First-principles data

VOCl, 2D sheet, +1.2% equibiaxial in-plane strain; r2SCAN; net spin moment: 0.7 μ_B/atom
TaRuCoAl (space group Pmmm); PBEsol+SOC; calculated energy gap: 0.0 eV
NaBa$_2$O$_6$Br (space group Fm$\bar{3}$m); PBEsol (remark: doubtful); calculated energy gap: 0.8 eV
Ba$_2$RhPdSn$_4$ (space group Amm2); PBEsol; V/N: 26 Å^3/atom
MnNi$_2$Co (space group I4/mmm); r2SCAN; net spin moment: 1.6 μ_B/atom
Ga$_3$AlBSb$_5$ (space group R3m); r2SCAN; V/N: 27 Å^3/atom
monoclinic Cu$_2$GeS$_3$, (100) in-plane biaxial strain of -3%, no out-of-plane cell relaxation; HSE06; calculated energy gap: 1.7 eV; vs observed: unstrained Cu2GeS3 (Cc): band gap 1.65 eV (powder, 295 K, quantum-efficiency edge)
VFe6Ir (space group P4/mmm); SevenNet-0 (machine-learned potential); ΔH$_f$: -0.1 eV per atom
RuRhCo6 (space group Pmm2); MACE-MPA-0 (machine-learned potential); lowest zone-center optical phonon frequency (negative if imaginary): 107.2 cm⁻¹
TaTi$_2$S$_2$Se$_4$ (space group Cm); HSE06+D3(BJ); DOS within ~0.2 eV of E$_F$: 0.343 states/eV per atom
Sr$_3$HfSnO$_7$ (space group I4mm); MACE-MPA-0 (machine-learned potential); lowest zone-center optical phonon frequency (negative if imaginary): 42.05 cm⁻¹
Ti$_2$FeIr$_2$PdZn$_2$ (space group P$\bar{4}$m2); PET-OMat-S (machine-learned potential); V/N: 14 Å^3/atom
Na2BrI, sheet; r2SCAN (remark: doubtful); electron affinity χ: 1.7 eV
InSb3STe5 (space group Cm); BEEF-vdW; calculated min. direct gap: 0.573 eV
TiSn$_2$O$_6$ (space group P$\bar{3}$1c); MS0 (remark: doubtful: it includes the strain energy of another functional's geometry); energy measured from that of the P$\bar{3}$1m ordering with an unlike-pair fraction of 67%: -47.33 meV per atom
Sc$_4$TiCd$_5$ (space group P4/mmm); MACE-MPA-0 (machine-learned potential); elastic stiffness constant C$_{44}$: 59.59 GPa; Poisson's ratio (Voigt–Reuss–Hill average): 0.304
Sc3Ga2Al3P8 (space group Cmm2); LDA; electron effective mass: 0.32 m0
Sc$_2$V$_2$SiGe (space group I4mm); PET-OMat-S (machine-learned potential); ΔH$_f$: -0.6 eV per atom
TiVWCo$_9$ (space group R3m), (11$\bar{2}$0) in-plane biaxial strain of -3.6%, no out-of-plane cell relaxation; r2SCAN; calculated energy gap: 0.0 eV
RuPd3Ir2Si3 (space group Amm2), on the lattice of RuPd3Ni2Si3; r2SCAN; bulk modulus B: 329 GPa
C20H12N4NiS8 (space group P-1), at 4 GPa; rVV10; maximum first-shell bond length around carbon: 1.499 angstrom; ΔV/V$_0$: -14.79 %
PtCu5Al4 (space group P3m1); PBEsol; V/N: 13 Å^3/atom
SnMgSSe, sheet; PBEsol; cell parameter a: 4.029 angstrom; average nearest-neighbor distance ⟨d$_{NN}$⟩: 2.538 angstrom; thickness excluding van der Waals radii: 4.741 angstrom; shortest Se–neighbor distance in the first coordination shell: 2.746 angstrom; maximum first-shell bond length around selenium: 2.746 angstrom
HfFe$_4$Al$_8$ (space group I4/mmm), at p = 2.5 GPa; HSE06; net spin moment: 0.6 μ_B/atom
Hf4ZrTi3O4 (space group Cm), -0.8% biaxial strain in the (010) plane; MACE-MPA-0 (machine-learned potential); V/N: 14 Å^3/atom
SrAg$_2$SnS$_3$Se (space group P1); r2SCAN; calculated energy gap: 0.5 eV
GaAlPAs (space group Cm); GFN1-xTB (tight binding); V/N: 22 Å^3/atom
C$_2$Cl$_4$N$_3$As (space group Cmcm), keeping the C$_2$Cl$_4$N$_3$P lattice; rVV10; electron effective mass: 1.26 m0
SmPt2Zn2 (space group P4/mmm); r2SCAN (remark: doubtful: the run may have ended in a false, metastable or unconverged electronic or spin state); DOS within ~0.2 eV of E$_F$: 1.302 states/eV per atom; spin polarization ratio near the Fermi energy: 71.13 %
delafossite ScCuO$_2$ (space group R$\bar{3}$m), under biaxial strain of +3% in the (0001) plane; PBEsol+U; electron effective mass: 0.80 m0
K2Li4UO6 (space group P-3m1); HSE06; cell parameter a: 6.038 angstrom; c-axis length: 5.608 angstrom; density: 4.126 g/cm³; average nearest-neighbor distance ⟨d$_{NN}$⟩: 2.169 angstrom; vs observed: a = 6.193, c = 5.338 Å (diffraction)
La$_3$RuGa$_2$Zn$_3$ (space group P$\bar{6}$2m); SOGGA; calculated energy gap: 0.0 eV